DFT results

BaCaZr2O6 (space group I-42m); rigid-ion Morse (force field); minimum optical phonon frequency ω_min at the Γ point (imaginary modes negative) -75.65 cm-1
hexagonal MoC₂ (space group P6₂22, no. 180); DFT (PBE); heat of formation 1.18 eV/atom
hexagonal beryllium (Be) (space group P6₃/mmc, no. 194), biaxially strained by -1.6% in the (0001) plane; AM05 (remark: doubtful); minimum optical phonon frequency ω_min at the Γ point (imaginary modes negative) 495.3 cm-1
rutile ferrous fluoride, biaxially strained by -1% in the (001) plane; MACE-MPA-0 (machine-learned potential); cell volume per atom 12.8 Å³ per atom [measured: unstrained FeF2 (P42/mnm): volume = 12.17 Å³/atom (diffraction)]
monoclinic SiGe₂N₄ (space group P2₁/m, no. 11), biaxially strained by +2% in the (010) plane; DFT (PBEsol); cell volume per atom 12.1 Å³ per atom
Mo₂TiS₄Se₂, freestanding sheet; DFT (PBE) (remark: doubtful); E_vac − EF 5.67 eV
TaGe2 (space group I4/mmm), at 9 GPa; DFT (PBE) (remark: doubtful); mean Fermi velocity ⟨vF⟩ 6.972 10⁵ m/s
orthorhombic tridymite (silicon dioxide) (space group C222₁, no. 20), [010] axis strained by -4.5%, remaining dimensions unchanged; PET-OMAD-S (machine-learned potential); E_strained − E_unstrained 6.706 meV per atom; uniaxial stress σ (positive in tension) -3.132 GPa
cubic PtCo (space group Pm3̄m, no. 221); DFT (PBE); a 3.012 Å; mass density 15.43 g/cm3; average nearest-neighbor distance ⟨dNN⟩ 2.609 Å; shortest distance between platinum and a neighbouring atom 2.609 Å [measured: PtCo (P4/mmm): density = 15.5 g/cm³ (permanent magnet grade)]
tetragonal Ni₂Co₃Fe₅ (space group P4/mmm, no. 123); PET-OMat-S (machine-learned potential) (remark: without LO-TO splitting); highest optical phonon frequency at Γ 268 cm-1
rock-salt SiC (space group Fm-3m); r2SCAN meta-GGA; bulk modulus K 263 GPa [measured: SiC (β (cubic), F-43m): bulk modulus = 224 GPa]
tetragonal ordered Mg₀.₇₅Zn₀.₂₅O (space group P4/mmm, no. 123), uniaxial strain ε = -4.5% along [001]; rigid-ion Morse (force field); E_strained − E_unstrained 18.06 meV per atom; uniaxial stress σ (positive in tension) -14.84 GPa
half-Heusler BiCoHf; DFT (PBEsol); heat of formation -0.42 eV/atom
rock-salt yttrium mononitride, uniaxial strain ε = -3% along [110]; DFT (PBE); cell volume per atom 14.4 Å³ per atom [measured: unstrained YN (Fm-3m): volume = 14.65 Å³/atom (diffraction)]
B1 barium monoxide; HSE06 hybrid DFT; calculated direct gap Eg,dir 3.413 eV [measured: smallest direct gap = 3.98 eV (NaCl type, single crystal, 2 K, direct gap at X point)]
rhombohedral ordered AsSbSe₀.₅Te₂.₅ (space group R3m, no. 160); PBE+D3(BJ); heat of formation -0.09 eV/atom
trigonal Ge₂SbGaTe₅ (space group P3m1, no. 156), biaxially strained by -1.6% in the (0001) plane; DFT (PBE); electronic DOS in a window of about ±0.2 eV centered on the Fermi energy 0.321 states/eV per atom
MgCdSSe (space group P3m1); DFT (PBE); hole eff. mass (directional harmonic avg.) 0.512 m₀
cuprite copper(I) oxide; r2SCANh; calculated band gap 1.68 eV [measured: band gap = 2.02 eV]
orthorhombic titanium orthosilicate (TiSiO₄) (space group Cmmm, no. 65), biaxially strained by -0.75% in the (010) plane; DFT (PBEsol); a 6.192 Å; lattice constant b 6.304 Å; cell length c 2.765 Å; mass density 4.307 g/cm3; average nearest-neighbor distance ⟨dNN⟩ 1.813 Å; minimum distance from Ti to its nearest neighbors 1.901 Å
tetragonal ordered RbCl₀.₅Br₀.₅ (space group P4/mmm, no. 123), lattice fixed to that of Cs₂ClBr; HSE06+D3(BJ); calculated direct gap Eg,dir 4.940 eV
hexagonal Cr₂SbTe (space group P6̄m2, no. 187), +2.4% biaxial (0001) strain at constant perpendicular cell length; DFT-LDA; electronic DOS in a window of about ±0.2 eV centered on the Fermi energy 0.616 states/eV per atom; mean Fermi velocity ⟨vF⟩ 3.293 10⁵ m/s; spin polarization around the Fermi energy 44.39 %; largest atomic spin magnetic moment 3.281 μB
Zr3HfO8 (space group Pmm2), -1.5% uniaxial strain along [100]; DFT (PBEsol); cell volume per atom 11.0 Å³ per atom
w-boron nitride; r2SCAN meta-GGA; cell volume per atom 5.9 Å³ per atom [measured: BN (F-43m): volume = 5.91 Å³/atom (diffraction)]